First-principles data

Within r2SCAN+rVV10, Ni2RhIr2 (space group Cmcm) is found to have a heat of formation of 0.01 eV atom⁻¹.

Within DFT-r2SCAN, VOF3 (space group I41/a) is found to have a heat of formation of -2.85 eV atom⁻¹.

NiPtP4 (space group P21/c) was studied in r2SCAN+rVV10, where its heat of formation equals -0.60 eV atom⁻¹.

Within r2SCAN+rVV10, Na2NbN2 (sodium niobium nitride) (space group R-3m) is found to have a heat of formation of -0.77 eV atom⁻¹.

NdNiGe3 (neodymium nickel germanide) (space group Cmmm) was studied in DFT-r2SCAN, where its heat of formation equals -0.63 eV atom⁻¹.

Within DFT-r2SCAN, CuZnSe2 (copper zinc selenide) (space group I-42d) is found to have a heat of formation of -0.47 eV atom⁻¹.

Sn3S4 (tin sulfide) (space group C2/m) was studied in r2SCAN+rVV10, where its heat of formation equals -0.43 eV atom⁻¹.

SmAc3Be4O10 (samarium actinium beryllium oxide) (space group P1) was studied in DFT-r2SCAN, where its heat of formation equals -3.32 eV atom⁻¹.

KV3Mo2O14 (space group Cm) was studied in DFT-r2SCAN, where its heat of formation equals -2.29 eV atom⁻¹.

Within DFT-r2SCAN, AuAlS2 (gold aluminum sulfide) (space group I-42d) is found to have a heat of formation of -0.71 eV atom⁻¹.

Rb2CdGeTe4 (space group I-42m) was studied in r2SCAN+rVV10, where its heat of formation equals -0.73 eV atom⁻¹.

LiAlP2S6 (space group P-31c) was studied in HSE06+D3, where its heat of formation equals -0.79 eV atom⁻¹.

Within DFT-r2SCAN, the Mg-Hf-Ir compound MgHfIr2 (space group Fm-3m) is found to have a heat of formation of -0.91 eV atom⁻¹.

BiScS3 (bismuth scandium sulfide) (space group Pnma) was studied in DFT-r2SCAN, where its heat of formation equals -1.31 eV atom⁻¹.

Within r2SCAN+rVV10, TlMg2SbO6 (space group P-1) is found to have a heat of formation of -2.00 eV atom⁻¹.

ScMgB4 (scandium magnesium boride) (space group Cmmm) was studied in DFT-r2SCAN, where its heat of formation equals -0.43 eV atom⁻¹.

Within r2SCAN+rVV10, KSbS2 (space group C2/c) is found to have a heat of formation of -0.81 eV atom⁻¹.

Within DFT-HSE06, LiNbO3 (space group P31c) is found to have a heat of formation of -2.62 eV atom⁻¹. As measured, LiNbO3 (rhombohedral, R3c) has a formation enthalpy of -1342 kJ/mol, or -2.782 eV/atom (powder, 298 K, oxide melt solution calorimetry with thermochemical cycle).

Within DFT-r2SCAN, Cu2Ge (copper germanide) (space group P-62m) is found to have a heat of formation of 0.20 eV atom⁻¹.

Within r2SCAN+rVV10, AgMg2AlTe4 (space group I-4) is found to have a heat of formation of -0.70 eV atom⁻¹.

Zr2Nb2CN3 (space group P4mm) was studied in DFT-r2SCAN, where its heat of formation equals -1.41 eV atom⁻¹.

Within DFT-r2SCAN, Co2Fe3Se13 (cobalt iron selenide) (space group C2/c) is found to have a heat of formation of -0.23 eV atom⁻¹.

Within DFT-r2SCAN, the Mg-Ta-Au compound Mg3Ta3Au4 (space group P4/mmm) is found to have a heat of formation of -0.37 eV atom⁻¹.

AgInTeSe (space group I212121) was studied in DFT-r2SCAN, where its heat of formation equals -0.44 eV atom⁻¹.

PbSe (lead selenide) (space group Cmcm) was studied in rev-vdW-DF2, where its heat of formation equals -0.52 eV atom⁻¹. In the lab, PbSe (cubic, Fm-3m) shows a formation enthalpy of -100 kJ/mol (298 K).

Y3Zr9Pt9Au3Sb14As2 (space group R3) was studied in DFT-r2SCAN, where its heat of formation equals -0.90 eV atom⁻¹.

Within rev-vdW-DF2, MoP2S2 (space group P3m1) is found to have a heat of formation of -0.55 eV atom⁻¹.

Within DFT-r2SCAN, the Li-Pd-Be compound LiPd2Be15 (space group P3m1) is found to have a heat of formation of -0.20 eV atom⁻¹.

Ti4GeN3 (space group P63/mmc) was studied in DFT-r2SCAN, where its heat of formation equals -1.62 eV atom⁻¹.

SiPS (space group Pnma) was studied in DFT-r2SCAN, where its heat of formation equals -0.39 eV atom⁻¹.

V3O3Cl2F (space group I4/m) was studied in r2SCAN+U, where its heat of formation equals -2.31 eV atom⁻¹.

Within r2SCAN+U, K8Ba7Cu8O15 (space group Pm) is found to have a heat of formation of -1.77 eV atom⁻¹.